At the PBEsol+DMFT level, Nb₃WS₆ in R3 shows a largest paramagnetic-state d-shell local moment at long times of 0.211 μ_B, a largest instantaneous d-electron local moment of 1.715 μ_B and a mass enhancement m*/m of 1.112.
At the HSEsol level, Mg3PdAu5Zn3 in Imm2 shows a density of electronic states g(E) within roughly 0.4 eV on either side of the Fermi level of 0.223 states/eV per atom.
At the TASK level, CsPbBr3 in P4/mbm shows an E_onset (α = 10 μm⁻¹) of 4.029 eV, a R(589 nm) of 9.450 %, an index of refraction n for 589 nm light of 1.888, an imaginary refractive index (589 nm) of 0.000, an index of refraction n for 193 nm light of 1.217 and an imaginary refractive index (193 nm) of 0.857.
At the DFT-LDA level, CaAg₂GeS₄ in I4̄2m (-1% [001] uniaxial strain) shows a density of electronic states g(E) within roughly 0.2 eV on either side of the Fermi level of 0.013 states/eV per atom.
According to GGA-PBEsol, Ti₆MoFe in I4/mmm (+2.25% [001] uniaxial strain) has a mean atomic volume of 15.4 A^3/atom.
At the r²SCAN level, Ti3MnPd4 in P4/mmm shows a mean atomic volume of 14.8 A^3/atom.
At the HSE12s level, Ta2Re4Mo in C2/m shows a computed band gap Eg of 0.00 eV.
At the HSE level, RhNiCu₂Al₄ in Imma shows a density of electronic states g(E) within roughly 0.4 eV on either side of the Fermi level of 0.238 states/eV per atom.
At the r²SCAN level, pre-perovskite PbTiO₃ in I4/m shows an a-axis length of 12.47 Å, a length of lattice vector c of 3.790 Å, a density of 6.834 g/cm3 and a mean nearest-neighbour distance of 1.918 Å. Experiment gives PbTiO3 (I4/m) a = 12.385, c = 3.82 Å (293 K, diffraction). Experiment gives PbTiO3 (P4mm) a density of 7.9 g/cm³ (single crystal).
According to DFT-LDA, ScHSSe in Cmc2₁ (under biaxial strain of +3% in the (010) plane) has a CBM effective mass of 1.01 m_0.
According to LAK, Fe₅CoAl₂ in Pbam (with the lattice vectors of Fe₅CoGa₂) has a magnetic moment of 1.83 μB per atom.
At the r²SCAN level, NaLiB₂C₂ in P6̄m2 shows a mean atomic volume of 8.5 A^3/atom.